DFT results

* ThSe (space group Fm-3m): PBEsol phonon-limited TCR at 300 K 0.34 % per K
* Ba3PtN (space group Cmcm): PBEsol magnetic moment per atom 0.06 μB/atom
* CsK3AuBi (space group Cmcm, no. 63): HSE06 calculated smallest direct band-gap energy Eg,dir 0.96 eV
* Cd3(SeO3)2(SeO4) (space group P2_1, no. 4): HSE06 calculated smallest direct band-gap energy Eg,dir 5.01 eV; vs measured: band gap = 4.39 eV (298 K, UV-vis diffuse reflectance)
* Na2Ta2O5 (space group P4_2/mmc, no. 131): r2SCAN photon-energy span of the optically clear window above the lowest-lying plasmon mode 2.38 eV, hyperbolic bandwidth 0.70 eV, C* value in CIELAB colour space 54, lightness index L* 49, red–green coordinate a* 38, CIELAB yellow-blue coordinate b* 38
* ordered Hf0.5Zr0.5Se0.5S2.5 (space group Pm, no. 6): HSE06+D3 calculated bandgap energy 1.69 eV
* AcBr3 (space group P6_3/m, no. 176), temperature: 300: r²SCAN+rVV10 four-phonon scattering rate of heat-carrying phonons normalized to their total rate at 300 K (Boltzmann equation, r2SCAN functional) 6 %, cutoff MFP giving half of the total lattice thermal conductivity at 300 K by the BTE with the r2SCAN meta-GGA 17.6 nm
* LaIrCd2 (space group Cmcm): PBEsol, from the Fermi surface ⟨ωp⟩ 3.33 eV
* ZnI2 (space group I-42d, no. 122): HSE06 calculated smallest direct band-gap energy Eg,dir 3.99 eV; vs measured: ZnI2 (I41/acd): band gap = 4.75 eV
* MnSbO4 (space group I4_1md, no. 109): HSE06 calculated smallest direct band-gap energy Eg,dir 0.94 eV
* Sr2Ru2Rh3B4 (space group Fmmm, no. 69): PBEsol magnetic moment per atom 0.00 μB/atom
* Sb2OS2 (space group P2_1/c, no. 14): r²SCAN+D4 E_f -0.65 eV per atom